Computed values

Sc2Ni2Sn (space group P4/mbm), neutral Sn vacancy, 30-atom cell, from the pure elements; GGA-PBEsol; formation energy: 3.08 eV
cubic Ni-Cu compound NiCu2 (space group Fm-3m), (111)-oriented surface, film thickness 6.3 Å; WC (remark: doubtful); WF: 4.63 eV
rhombohedral mercury zinc selenide (Hg4ZnSe5) (space group R3m); Stillinger-Weber (force field); elastic constant C44: 16.51 GPa; Hill-averaged Poisson ratio: 0.338; longitudinal wave velocity of the polycrystalline aggregate: 3.227 km s⁻¹; isotropic aggregate V_S: 1.597 km s⁻¹; θ_D from the mean sound velocity: 178.0 K
tetragonal copper thallium sulfide (Cu2TlS2) (space group I4/mmm), (101)-oriented surface, film thickness 3.6 Å; WC; near-Fermi-level density of states (DOS, window half-width ≈ 0.2 eV): 0.309 states/eV per atom
monoclinic SnGe5N8 (space group Pm), neutral V(Ge) (site 1 of 5), supercell of 28 atoms; GGA-PBEsol; M_tot per cell: 4 Bohr magnetons
hexagonal niobium tungsten molybdenum sulfide (NbWMo2S8) (space group P-6m2); PBE+D3(BJ) (remark: doubtful: the cell and its end members may not have kept one structure); formation energy referenced to the P-6m2 phases of WMoS4 and NbMoS4: 3.659 meV atom⁻¹
Co-Pd compound Co4Pd3, slab model of the (100) surface, film thickness ~10 Å, {211}-oriented with respect to the parent cubic axes, Ni in place of the outermost Pd; DFT-LDA; WF: 4.37 eV
hexagonal Mg-Lu compound MgLu (space group P-6m2), (11-20)-oriented surface, film thickness 4.9 Å; GGA-PBEsol (remark: doubtful); near-Fermi-level density of states (DOS, window half-width ≈ 0.2 eV): 1.234 states/eV per atom
rhombohedral sodium gold sulfide (Na3AuS2) (space group R-3c); GGA-PBEsol; unit-cell parameter a: 7.620 Å; lattice parameter c: 16.50 Å; vs lab value: a = 7.623, c = 16.672 Å (diffraction)
trigonal InAlNSb (space group P3m1), (11-20)-oriented surface, film thickness 3.9 Å; GGA-PBEsol; mean distance to the closest neighbouring atom: 2.069 Å; z_max − z_min of the slab's atomic positions: 3.289 Å; shortest interatomic distance d_min: 1.787 Å
indium monoselenide, two-dimensional structure; rev-vdW-DF2; ionisation energy: 6.20 eV
monoclinic MgZnAl8Hf2N12 (space group Cm); GGA-PBEsol; m_h* (harmonic average over directions): 1.432 m0
delafossite AgRhO2, (11-20)-oriented surface, film thickness 6.2 Å; HSE; electron affinity (EA): 4.08 eV
tetragonal zirconium niobium oxide (ZrNbO4) (space group P-4m2); GGA-PBEsol; calculated band gap E_g: 0.00 eV
monoclinic cadmium lead oxide (CdPbO2) (space group P2_1/m), (010)-oriented surface, film thickness 8.0 Å; SCAN (remark: doubtful: it includes the strain energy of another functional's geometry); γ_surf: 0.53 J/m^2
hexagonal magnesium zinc oxide (MgZnO2) (space group P-6m2), (11-20)-oriented surface, film thickness 7.0 Å; r²SCAN; ionisation energy: 4.93 eV